r2SCAN+D3(BJ) run on CaYPd4Al2 in P-6m2 finished: V/N = 18.6 Å3/atom
BEEF-vdW run on Pd2NiTe6 in P-31m finished: V/N = 25.5 Å3/atom
r²SCAN run on ytterbium hexaboride in Pm-3m finished: V/N = 9.9 Å3/atom
MS0 run on NdTlSe2 in R-3m (remark: not the ground state; doubtful: the cell isn't fully relaxed) finished: V/N = 30.9 Å3/atom
r²SCAN run on TaNiSi in Pnma finished: V/N = 13.2 Å3/atom
MACE-MPA-0 (machine-learned potential) run on Cu3NiTe2Se2 in Cmm2 finished: V/N = 23.4 Å3/atom
HISS run on Y4CoIrPd in P2/m finished: V/N = 22.2 Å3/atom
PBEsol run on CdHgZn8S2Te8 in Cm finished: V/N = 27.4 Å3/atom
r²SCAN run on rutile MgF2 in P42/mnm finished: V/N = 10.8 Å3/atom; vs expt.: volume 10.87 Å³/atom (diffraction)
OFR2 run on HgMgSe2 in I-42d finished: V/N = 27.3 Å3/atom
LDA run on BiSbSe3 in Pmn2_1 finished: V/N = 26.7 Å3/atom
r²SCAN run on Rh3Ru5 in P2/m finished: V/N = 13.6 Å3/atom
MACE-MPA-0 (machine-learned potential) run on VWCo2Ge2 in Pmn2_1 finished: V/N = 13.1 Å3/atom
MACE-MPA-0 (machine-learned potential) run on La4IrRh3Au2 in Cm finished: V/N = 23.6 Å3/atom
PBEsol+D3(BJ) run on BaSrGeAs2 in P2_1 finished: V/N = 27.5 Å3/atom
r²SCAN run on SrLa2CuAg5 in Amm2 finished: V/N = 24.7 Å3/atom
LDA run on Ba2TaNbO6 in Fm-3m finished: V/N = 13.4 Å3/atom
PBEsol run on LuCuZnAs2 in P3m1 finished: V/N = 18.4 Å3/atom
r2SCAN+SOC run on Zr6AlGaSe2 in Amm2 finished: V/N = 21.3 Å3/atom
PET-OMat-S (machine-learned potential) run on CdHg2Zn2S5 in R3m finished: V/N = 24.0 Å3/atom
r²SCAN run on YPt5AlGa in Fmm2 finished: V/N = 15.9 Å3/atom
MACE-MPA-0 (machine-learned potential) run on Ba2SrAg in Pnma finished: V/N = 47.0 Å3/atom
PET-MAD-S 1.6 (machine-learned potential) run on Nb2PtGa3 in P6_3/mmc finished: V/N = 15.6 Å3/atom
PBEsol run on Hf2TiO6 in P4_2/mnm finished: V/N = 11.7 Å3/atom
PET-MAD-S 1.6 (machine-learned potential) run on Zr4AlC2Sb in P-6m2 finished: V/N = 17.6 Å3/atom
PET-MAD-S 1.6 (machine-learned potential) run on TaW4Mo5 in P4/mmm finished: V/N = 16.1 Å3/atom
TM run on Y2Ni2O5 in P4_2/m finished: V/N = 11.4 Å3/atom
SevenNet-0 (machine-learned potential) run on Pb3SSeTe in C2/m finished: V/N = 30.8 Å3/atom
PBEsol run on TiRh6Au2 in Immm finished: V/N = 14.3 Å3/atom
HSEsol run on ordered Rb0.5K0.5N3 in I422 finished: V/N = 17.2 Å3/atom
MS0 run on Cs6TaNbPo8 in P-43m finished: V/N = 52.1 Å3/atom
r²SCAN run on K2MnI5 in I4mm finished: V/N = 43.6 Å3/atom